DFT results

r2SCAN+D3(BJ) run on S3Se2TeZr3 (Cm) finished: V/N = 25 Å3/atom
SevenNet-0+D3(BJ) (machine-learned potential) run on As4B2GaIn (P1) finished: V/N = 18 Å3/atom
rigid-ion Morse (force field) run on Al2O7Ti2 (C2/c) finished: V/N = 12 Å3/atom
GGA-PBEsol run on MgPd2Sc (Cmmm) finished: V/N = 17 Å3/atom
MACE-MPA-0 (machine-learned potential) run on Co5Ge (P-3m1), at 2.5 GPa finished: V/N = 11 Å3/atom
TM run on GeInSb (P63mc) finished: V/N = 25 Å3/atom
GGA-PBEsol run on AgAl4Co3 (P4/mmm), at 3 gigapascals finished: V/N = 12 Å3/atom
MACE-MPA-0 (machine-learned potential) run on AgInSe2 (R3m) finished: V/N = 29 Å3/atom [observed: AgInSe2 (I-42d): volume 27.27 Å³/atom (diffraction)]